Computed values

ZnRhSi<sub>2</sub> (P4/nmm) (ε_[010] = +4.5%, uniaxial) was studied in DFT-PBEsol, where its near-Fermi-level density of states (DOS, window half-width ≈ 0.2 eV) equals 0.303 states/eV per atom and its σ (uniaxial, tension positive) equals 3.018 GPa. Ru5Ga3 (Cmmm) was studied in DFT-PBEsol, where its V/N equals 13.6 Å3/atom. Within SevenNet-0 (machine-learned potential), HoLa<sub>2</sub>O<sub>4</sub>Cl (P4/mmm) is found to have a ΔH<sub>f</sub> of -3.33 eV/atom. Within DFT-r2SCAN, P3-NaVS<sub>2</sub> (remark: not the ground state) is found to have a net magnetic moment μ of 0.50 μB per atom. CdSc<sub>2</sub>SnO<sub>6</sub> (R3) was studied in MS-B86bl (remark: doubtful: it includes the strain energy of another functional's geometry), where its ΔH<sub>f</sub> equals -2.36 eV/atom. La<sub>3</sub>SnN<sub>2</sub> (I4/mmm) (under an applied pressure of 1 GPa) was studied in BEEF-vdW, where its near-Fermi-level density of states (DOS, window half-width ≈ 0.2 eV) equals 0.574 states/eV per atom. Within DFT-PBEsol, Ti4C3O (R-3m) is found to have a near-Fermi-level density of states (DOS, window half-width ≈ 0.2 eV) of 0.384 states/eV per atom. Within GW (G0W0 from HSE06), Pb<sub>6</sub>S<sub>2</sub>SeTe<sub>3</sub> (C2/m) is found to have a theoretical band-gap energy of 1.08 eV. Within CHGNet 0.3.0 (machine-learned potential), wurtzite zinc telluride (P6<sub>3</sub>mc) ((11-20)-plane biaxial strain: +3%) is found to have a strain-induced change in total energy of 7.229 meV atom⁻¹ and an average in-plane normal stress (+ tensile, − compressive) of 1.341 GPa. TiCoSi (Pnma) (at 2 GPa) was studied in DFT-PBEsol, where its near-Fermi-level density of states (DOS, window half-width ≈ 0.4 eV) equals 0.761 states/eV per atom. Within DFT-r2SCAN, Ca2RuO4 (Cmce) (at 4 GPa) is found to have a distance from O to its farthest first-shell neighbor of 2.252 angstrom and a relative volume variation of -2.419 %. Within DFT-r2SCAN, ZrFe<sub>2</sub>In<sub>5</sub> (I4/mmm) is found to have a near-Fermi-level density of states (DOS, window half-width ≈ 0.2 eV) of 0.503 states/eV per atom, a spin polarization near E<sub>F</sub> of -52.51 % and a maximum local spin moment of 2.633 μB. Within MACE-MPA-0 (machine-learned potential), CuO (copper(II) oxide) (Cmce) (remark: doubtful: it relaxed to a cell whose proportions differ from the given one's by over 8%) is found to have a V/N of 11.2 Å3/atom. Experimentally, CuO (C2/c) has a volume of 10.13 Å³/atom (diffraction). A15 tantalum metal was studied in WC, where its theoretical band-gap energy equals 0.00 eV. Measurements on Ta (Im-3m) find a band gap of 0 eV (a metal, no gap). Al<sub>2</sub>W<sub>2</sub>O<sub>7</sub> (C2/m) (under an applied pressure of 5 GPa) was studied in r2SCAN+SOC, where its V/N equals 10.8 Å3/atom. DyFe3B2 (No. 191) (shear strain of +2.25% between the [11-20] and [0001] directions) was studied in DFT-PBEsol, where its theoretical band-gap energy equals 0.00 eV. Within DFT-PBEsol, Fe<sub>5</sub>Al<sub>4</sub>Ge (P4/mmm) (remark: without LO-TO splitting) is found to have a highest-frequency Γ mode without LO–TO splitting of 356 1/cm. Within DFT-r2SCAN, Ni3In2 (Fddd) is found to have a ΔH<sub>f</sub> of 0.13 eV/atom. Cs<sub>5</sub>AuO<sub>2</sub>Te (P4/mmm) (ε_[001] = -0.75%, uniaxial) was studied in DFT-r2SCAN (remark: doubtful), where its effective mass of electrons equals 1.02 m₀. Within PET-OMAD-S (machine-learned potential), In<sub>4</sub>SnSb<sub>2</sub>Se (Aem2) is found to have an incompressibility of 40 GPa. Within GAM, W<sub>2</sub>Fe<sub>3</sub>P (P6<sub>3</sub>/mmc) is found to have a near-Fermi-level density of states (DOS, window half-width ≈ 0.4 eV) of 0.877 states/eV per atom, a spin polarization near E<sub>F</sub> of -21.24 % and a maximum local spin moment of 2.157 μB. Ag3Pd5 (C2/m) (C2/m order with 54% unlike pairs) was studied in DFT-HSE06 (remark: doubtful: the average over energy may be far from the value at the Fermi level itself, and can even change the other way), where its near-Fermi-level density of states (DOS, window half-width ≈ 0.2 eV) equals 0.482 states/eV per atom. Within HSE03, C<sub>10</sub>F<sub>4</sub>N<sub>4</sub>S<sub>4</sub> (P2<sub>1</sub>/c) (lattice parameters set to C<sub>10</sub>H<sub>4</sub>N<sub>4</sub>S<sub>4</sub> values) (remark: doubtful) is found to have a hole conductivity effective mass (directional harmonic mean) of 2.472 m₀. Pb<sub>7</sub>Se<sub>3</sub>Te<sub>4</sub> (R-3m) (ε_[0001] = -0.8%, uniaxial) was studied in GFN1-xTB (tight binding), where its strain-induced change in total energy equals 0.251 meV atom⁻¹ and its σ (uniaxial, tension positive) equals -0.367 GPa.